DFT results

compound	symmetry	case	functional	remark	result	measured
WS3	P6/mmm	at 8 GPa	DFT-PBEsol	-	volume 25 Å³ per atom	-
Al₂GaSc₃N₆	Amm2	ε_biax = -1.2% in the (100) plane	DFT-PBEsol	-	electron effective mass 0.61 electron masses	-
monoclinic HfO2	P21/c	-	DFT-PBEsol	-	volume 11 Å³ per atom	volume = 11.53 Å³/atom (diffraction)
ordered Mg₀.₇₅Zn₀.₂₅Te	Cmmm	+3% strain along [001], no Poisson relaxation	DFT (LDA)	-	theoretical band gap 0.2 eV	-
ZnSrF₄	P4/mmm	-	HSE06@PBE	-	theoretical band gap 6.3 eV	-
ordered Ba₀.₅Sr₀.₅ZrO₃	Amm2	ε_biax = +1.5% in the (001) plane	DFT-PBEsol	doubtful	hole mass (harmonic mean over directions) 1.276 m_e	-
HfGeSi₂O₈	C2/m	-	DFT-PBEsol	-	transverse speed of sound in a polycrystal 4.747 km/s; elastic Debye temperature 746.3 K	-
Li₂O₃	Pn-3m	-	DFT-r2SCAN	-	volume 9 Å³ per atom	-
Sn₂GeTe₃	P-3m1	ε_[0001] = -1%, uniaxial	DFT-PBEsol	-	theoretical band gap 0.0 eV	-
MoSeS	P-6m2	ε_biax = +1.5% in the (0001) plane	GFN1-xTB (tight binding)	doubtful: it relaxed to a cell whose proportions differ from the given one's by over 8%	theoretical band gap 0.5 eV	MoSeS (P3m1): optical gap = 1.78 eV (film, 1 layer, 0 K, photoluminescence of the neutral exciton)
Ni₄CdCaO₈	F-43m	-	DFT (LDA)	-	density of states within about 0.4 eV of the Fermi level 0.607 states/eV per atom; spin polarisation near the Fermi level 52.79 %; largest spin moment on one atom 0.617 μB	-
Zn₂SiO₄	I-42d	ε_biax = +1.5% in the (001) plane	HSE06@PBE	-	theoretical smallest direct gap 4.702 eV	unstrained Zn2SiO4 (willemite, R-3): band gap = 5.4 eV
Na2Ba2H3F3	P-4m2	at 12 GPa	PBEsol+D3(BJ)	-	electron effective mass 0.84 electron masses	-
ordered GaSb₀.₅As₀.₅	P-4m2	same cell size and shape as In₂SbAs	DFT-PBE	-	mean distance to the nearest neighbour 2.751 Å; mean distance from the Ga site to its 4 nearest neighbours 2.778 Å	-
SnPbSe₂Te	-	nanosheet	rev-vdW-DF2	-	lattice constant a 4.084 Å; mean distance to the nearest neighbour 2.843 Å; height between the outermost atoms 7.603 Å	-
Ca2TiMnO6	P4/mmm	-	PET-OMat-S (machine-learned potential)	not the ground state	volume 11 Å³ per atom	-
ordered Cr₂Ga₀.₅Al₀.₅C	P-6m2	-	DFT-r2SCAN	doubtful: it includes the strain energy of another functional's geometry	formation energy 0.0 eV per atom	-
AlFeCrSb	P2₁	ε_[001] = +2%, uniaxial	DFT-r2SCAN	-	largest spin moment on one atom 2.612 μB	-
WTe₂	-	nanosheet	DFT-r2SCAN	-	ionization energy 4.9 eV	-
tetrataenite (FeNi)	-	+1.6% strain along [001], no Poisson relaxation	EAM (force field)	-	energy relative to the unstrained cell 1.517 meV/atom; uniaxial stress, positive in tension 2.682 GPa	-
RbSbF₆	R-3	same cell size and shape as CsSbF₆	SevenNet-l3i5 (machine-learned potential)	without LO-TO splitting	highest zone-center phonon 605 cm⁻¹	-
ordered BiSbTe₁.₅Se₁.₅	-	nanosheet	DFT (LDA)	-	ionization energy 5.4 eV	-
TiCa₂SiO₆	P4/mmm	ε_[001] = -2.25%, uniaxial	MACE-MPA-0 (machine-learned potential)	-	volume 10 Å³ per atom	unstrained TiCa2SiO6 (Fm-3m): volume = 10.17 Å³/atom (diffraction)
Ga₆GdNa	P4/mmm	ε_biax = -4.5% in the (110) plane	PW91	-	density of states within about 0.2 eV of the Fermi level 0.458 states/eV per atom; spin polarisation near the Fermi level -7.99 %; largest spin moment on one atom 6.972 μB	-
HfSn3O8	P-42m	at 2 GPa	HSE06@PBE	-	theoretical smallest direct gap 3.457 eV	-
Ba2Au2CS	P-6m2	on the lattice of Ba2Ag2CS	DFT-r2SCAN	-	mean distance to the nearest neighbour 2.722 Å; mean distance from the Au site to its 3 nearest neighbours 2.498 Å	-
Co5Pt3Ni2	P2/m	-	DFT (LDA)	-	volume 12 Å³ per atom	-
InBSi	P63/mmc	-	DFT-PBE	-	density of states within about 0.2 eV of the Fermi level 0.236 states/eV per atom	-
HfSiC₂	P3m1	-	PET-OMat-S (machine-learned potential)	-	formation energy -0.1 eV per atom	-
NbTaAgLiO₆	R3	same cell size and shape as NaLiTaNbO₆	DFT-r2SCAN	-	theoretical band gap 2.3 eV	-
Ga3P2As	P3m1	+4.5% shear strain between [11-20] and [0001]	GW (G0W0 from PBE)	-	theoretical band gap 1.5 eV	-
Ge2WCrTe6	-	sheet, +4.8% biaxial strain in its plane	DFT-PBEsol	-	mean distance to the nearest neighbour 2.629 Å; height between the outermost atoms 3.243 Å; shortest distance from W to its first shell of neighbours 2.785 Å; longest distance from W to its first shell of neighbours 2.785 Å	-